Calculated properties

Crystal & Space group & System & Theory & Volume [Å³ per atom] & observed \\
\hline
Mg4TiSiO8 & #216 & - & LDA & 9.8 & - \\
Al3Ga2Sb2As3 & Cm & +1% biaxial strain in the (001) plane & HISS & 25.2 & - \\
SnPb3SeTe3 & #160 & - & r2SCAN & 32.8 & - \\
TaWRu6 & #123 & - & PET-OMAD-S (machine-learned potential) & 14.1 & - \\
Pb3CdTe4 & C2/m & - & GFN1-xTB (tight binding) & 29.8 & - \\
Ga5Al2PAs6 & R3m & - & r2SCAN & 22.4 & - \\
rock-salt ScN & Fm-3m & - & PBEsol & 11.2 & volume = 11.46 Å³/atom (diffraction) \\
La2AlSi & #26 & - & HSE06 & 27.5 & - \\
HgZn5S4Te2 & #146 & - & PBEsol & 22.9 & - \\
TiIr7 & #225 & - & MS-B86bl & 14.0 & - \\
CdIn2PbO6 & #146 & - & MACE-MPA-0 (machine-learned potential) & 13.8 & - \\
BaSiO3 & #19 & - & r2SCAN & 16.1 & - \\